DFT results

quartz-type GeO2, uniaxial [1-100] strain of -1.5%
functional: HSE06@PBE
computed minimum direct energy gap: 5.332 eV
experiment: unstrained GeO2 (hexagonal, quartz type, P3121): band gap = 6.6 eV

tetragonal BiPS4 (No. 82)
functional: GW (G₀W₀@PBE)
computed minimum direct energy gap: 1.853 eV

Sr2ZrSnO6 (P4/m)
functional: GLLB-SC
computed minimum direct energy gap: 6.453 eV

trigonal ordered GaTe0.5Se0.5 (No. 156), at 2 GPa
functional: LDA
remark: doubtful: the gap is so narrow that the bands may be crossed or inverted
computed minimum direct energy gap: 0.079 eV
experiment: GaTe0.5Se0.5 (alloy, monoclinic, C2/m): band gap = 1.8 eV (nanostructure, photoluminescence)

trigonal LiAgB2H8 (No. 156)
functional: PBE0@PBE
computed minimum direct energy gap: 5.768 eV

cubic CsSrI3 (No. 221)
functional: AM05
computed minimum direct energy gap: 4.159 eV

ordered WS1.5Se0.5, two-dimensional (2D) nanosheet, uniaxial ε = +0.5% along the shortest lattice translation
functional: LDA
computed minimum direct energy gap: 1.808 eV

rhombohedral Mg3Zn4O7 (No. 160), R3m ordering, 29% unlike pairs
functional: LAK
computed minimum direct energy gap: 1.963 eV

MgZnSi2O6 (Cm), +1.5% biaxial strain in the (100) plane, other dimensions held
functional: PBEsol
computed minimum direct energy gap: 3.289 eV

trigonal K2NaCl3 (No. 164)
functional: WC
computed minimum direct energy gap: 4.891 eV

rhombohedral InAlPAs (No. 160), sheared by +6.75% between the [1-100] and [0001] axes
functional: GW (G₀W₀@PBE)
computed minimum direct energy gap: 1.230 eV

ScY3O6 (P-3m1)
functional: r²SCAN+rVV10
computed minimum direct energy gap: 3.855 eV

zinc-blende CdS (F-43m), +1.5% uniaxial strain along [111], other dimensions held
functional: PBE
computed minimum direct energy gap: 0.984 eV
experiment: unstrained CdS (zincblende, F-43m): band gap = 2.4 eV (300 K, direct)

LuNaAsCl, two-dimensional (2D) nanosheet
functional: r²SCAN+D4
computed minimum direct energy gap: 1.180 eV

rhombohedral BaAl2TiO6 (No. 155)
functional: PBEsol
computed minimum direct energy gap: 1.650 eV

orthorhombic Hf3SnO8 (No. 38)
functional: HSE06@PBE
computed minimum direct energy gap: 4.460 eV

tetragonal AuCuBr2 (No. 115), in the unit cell of AgCuBr2
functional: HSE03
computed minimum direct energy gap: 1.100 eV

orthorhombic CsCaI2Br (No. 47), biaxial ε_∥ = +2%, (001) plane
functional: GW (G₀W₀@LDA)
computed minimum direct energy gap: 5.460 eV

monoclinic SnGe4SeTe4 (No. 8), biaxial ε_∥ = -2%, (010) plane
functional: r2SCAN
computed minimum direct energy gap: 0.486 eV

cubic K2TaNbO6 (No. 225), at 7.5 GPa
functional: HSE06@PBE
computed minimum direct energy gap: 3.782 eV

hexagonal SiO2 (No. 180)
functional: PBE0@PBE
computed minimum direct energy gap: 8.403 eV
experiment: SiO2 (P42/mnm): optical gap = 8.75 eV (single crystal, 290 K, optical absorption threshold)

monoclinic Na2CaSnO4 (No. 12)
functional: HSE06@PBE
computed minimum direct energy gap: 3.776 eV

monoclinic W2MoS3Se3 (No. 8), biaxial ε_∥ = +1.6%, (001) plane
functional: GFN1-xTB (tight binding)
computed minimum direct energy gap: 1.670 eV

tetragonal InGa2P3 (No. 119)
functional: HSE06@PBE
computed minimum direct energy gap: 1.949 eV